When GaTa4C3 (P63/mmc, #194) is calculated with r2SCAN meta-GGA, the energy below which phonons contribute half of the electrical resistivity at 77 K is 16 meV. When CrMoSiO6 (P42nm) (at 300 K) is calculated with r2SCAN+U, the κL along a in a single 100 nm grain is 15 W m-1 K-1, the intragrain lattice thermal conductivity along b for a grain size of 100 nm is 15 W m-1 K-1 and the lattice thermal conductivity along the c axis within a single 100 nm grain is 13 W m-1 K-1. We ran HSE06+SOC on electrons in In4Sn3O12 (P1) and found that its thermopower at 900 K for a doping level of 1e+18 cm⁻³ is -439 μV K⁻¹, its thermopower at 900 K for a doping level of 1e+19 cm⁻³ is -246 μV K⁻¹ and its thermopower at 900 K for a doping level of 1e+20 cm⁻³ is -90 μV K⁻¹. We ran r2SCAN+SOC on electrons in HgGaSbTe (R3m) (remark: The undoped crystal's own electrons and holes change the coefficient by 10 μV/K or more up to 10¹⁸ per cm³ at 300 K, up to 10¹⁹ at 600 K and up to 10¹⁹ at 900 K, and the second set's often at heavier doping and lower temperature too. Those values hang on the gap, and on giving electrons and holes the same relaxation time. r2SCAN can close a real gap. HSE06 gives these bands a gap of 0.01 eV) and found that its thermopower at 600 K for a doping level of 1e+18 cm⁻³ is -86 μV K⁻¹, its thermopower at 600 K for a doping level of 1e+19 cm⁻³ is -133 μV K⁻¹ and its thermopower at 600 K for a doping level of 1e+20 cm⁻³ is -107 μV K⁻¹. We ran r2SCAN+U on double perovskite MnNiTb2O6 and found that its 1D u_rms(Tb) at 298 K is 0.064 Å, its 1D u_rms(Ni) at 298 K is 0.060 Å, its 1D u_rms(Mn) at 298 K is 0.053 Å and its 1D u_rms(O) at 298 K is 0.072 Å. We ran r2SCAN meta-GGA on MgSe2O5 (Pbcn, #60) (at 600 kelvin) and found that its κ_lat (a axis) is 2.0 W m-1 K-1, its lattice contribution to the b-axis thermal conductivity is 1.4 W m-1 K-1 and its phonon thermal conductivity parallel to c is 1.7 W m-1 K-1. We ran r2SCAN+SOC on beta-PtO2 (remark: The undoped crystal's own electrons and holes change the coefficient by 10 μV/K or more up to 10¹⁸ per cm³ at 600 K and up to 10²⁰ at 900 K, and the second set's often at heavier doping and lower temperature too. Those values, of which some even have their sign reversed, hang on the gap, and on giving electrons and holes the same relaxation time. r2SCAN usually makes a gap too narrow. HSE06 gives these bands a gap of 2.04 eV) and found that its thermopower S (undoped, T = 600 K) is 7 μV K⁻¹ and its thermopower S (undoped, T = 900 K) is -103 μV K⁻¹. When MnLiCs2O4 (Cmc21, #36) (at 300 kelvin) is calculated with r2SCAN+U, the median phonon mean free path for heat conduction is 11 nm, the median group velocity of heat-carrying phonons is 1.6 km s⁻¹ and the median lifetime of the phonons responsible for heat conduction is 6.0 ps. When CoCa2TeO6 (P21/c, #14) (at 600 kelvin) is calculated with r2SCAN+U, the median phonon mean free path for heat conduction is 11 nm, the median group velocity of heat-carrying phonons is 3.3 km s⁻¹ and the median lifetime of the phonons responsible for heat conduction is 2.8 ps. We ran r2SCAN meta-GGA on ZnNa2SiO4 (Pc, #7) (remark: without LO-TO splitting) and found that its top zone-centre optical mode is 959 cm-1. We ran r2SCAN meta-GGA on YAP (AlYO3) and found that its temperature derivative of thermal pressure in the a direction at 300 K is 3.2 MPa/K, its thermal pressure coefficient along the b axis at 300 K is 4.7 MPa/K and its temperature derivative of thermal pressure in the c direction at 300 K is 5.0 MPa/K. We ran r2SCAN+rVV10 on MoSe2 (P-6m2, #187) (remark: without LO-TO splitting) and found that its top zone-centre optical mode is 354 cm-1. Measurements on MoSe2 (2H, P63/mmc) find a highest zone-centre phonon of 353 cm⁻¹ (few layers, film, 2 layers, 300 K, confocal Raman). When MgCu2GeSe4 (I-42m, #121) is calculated with r2SCAN+SOC (remark: The undoped crystal's own electrons and holes change the coefficient by 10 μV/K or more up to 10¹⁸ per cm³ at 600 K and up to 10¹⁹ at 900 K, and the second set's often at heavier doping and lower temperature too. Those values, of which some even have their sign reversed, hang on the gap, and on giving electrons and holes the same relaxation time. r2SCAN usually makes a gap too narrow. HSE06 gives these bands a gap of 1.15 eV), the thermopower S (undoped, T = 300 K) is -540 μV K⁻¹, the thermopower S (undoped, T = 600 K) is -250 μV K⁻¹ and the thermopower S (undoped, T = 900 K) is -151 μV K⁻¹. When Bi2Sn2Se5 (P-3m1) is calculated with r2SCAN+rVV10, the phonon free energy Fph(50 K) is 16 meV/atom, the phonon free energy Fph(100 K) is 9 meV/atom, the phonon free energy Fph(200 K) is -22 meV/atom, the phonon free energy Fph(298 K) is -65 meV/atom, the phonon free energy Fph(600 K) is -240 meV/atom and the phonon free energy Fph(1000 K) is -533 meV/atom. When CsFeHPO4F2 (C2221, #20) is calculated with HSE06 hybrid DFT, the optical dielectric constant is 2.60, the refractive index n is 1.61, the n_max − n_min is 0.046, the reflectivity below the band gap is 0.055 and the electronic polarisability is 11.9 Å³ per formula unit. We ran r2SCAN meta-GGA on CdBeGe2As4 (I-4, #82) and found that its single-axis r.m.s. amplitude of vibration of Be at 0 K is 7.1 pm, its single-axis r.m.s. amplitude of vibration of Be at 300 K is 10.5 pm, its single-axis r.m.s. amplitude of vibration of Ge at 0 K is 4.1 pm, its single-axis r.m.s. amplitude of vibration of Ge at 300 K is 8.7 pm, its single-axis r.m.s. amplitude of vibration of As at 0 K is 4.1 pm and its single-axis r.m.s. amplitude of vibration of As at 300 K is 8.8 pm. We ran r2SCAN meta-GGA on YVS3 (Pnma) (at 600 K) and found that its median phonon mean free path for heat conduction is 8.8 nm, its median group velocity of heat-carrying phonons is 2.7 km s⁻¹ and its median lifetime of the phonons responsible for heat conduction is 3.3 ps. We ran HSE06+SOC on BPSe4 (I-4, #82) and found that its σa/τ (undoped, 900 K) is 1.8e-05 ×10¹⁸ per Ω m s and its intrinsic c-axis conductivity normalised by the relaxation time τ at 900 K is 2.9e-05 ×10¹⁸ per Ω m s. When tetragonal NbKO3 is calculated with r2SCAN meta-GGA, the ordinary refractive index is 2.324 and the refractive index for light polarized along the c axis is 2.103. Experimentally, NbKO3 (Amm2) has a refractive index of 2.1683 (single crystal, at 633 nm, along c). Experimentally, NbKO3 (perovskite, Amm2) has a refractive index of 2.33 (single crystal, at 514 nm, in the basal plane, 298 K). We ran HSE06 hybrid DFT on SnCs4O4 (P21/c, #14) and found that its optical dielectric constant is 3.06, its refractive index n is 1.75, its n_max − n_min is 0.021, its reflectivity below the band gap is 0.074 and its electronic polarisability is 22.1 Å³ per formula unit. When Cr3KSe3 (P63/m, #176) (at 600 kelvin) is calculated with r2SCAN meta-GGA, the median phonon group velocity (heat-carrying modes, κ_max direction) is 1.7 km s⁻¹ and the median τph (heat carriers, highest-κ direction) is 2.4 ps. We ran r2SCAN+U on Ni3Mo2O11Te (C2/m, #12) and found that its phonon cut-off frequency ν_max is 988 cm-1, its frequency of the uppermost LO branch as q → 0 is 981 cm-1, its mean vibrational frequency is 378 cm-1, its Debye characteristic temperature from the first moment of the phonon spectrum is 724 K, its maximum phonon gap is 89 cm-1 and its energy of zero-point lattice vibrations is 70.2 meV/atom. We ran r2SCAN meta-GGA on Y5Gd11O24 (C2, #5) (at 600 kelvin) and found that its 50% quantile of the κL-weighted phonon frequency distribution for a 100 nm grain size is 58 cm-1 and its 90% quantile of the κL-weighted phonon frequency distribution for a 100 nm grain size is 117 cm-1. We ran r2SCAN meta-GGA on CaYAlO4 (I4mm) and found that its ε(0) is 23.8. Experimentally, CaYAlO4 (I4/mmm) has a static permittivity of 18.9 (ceramic, microwave frequency (GHz)).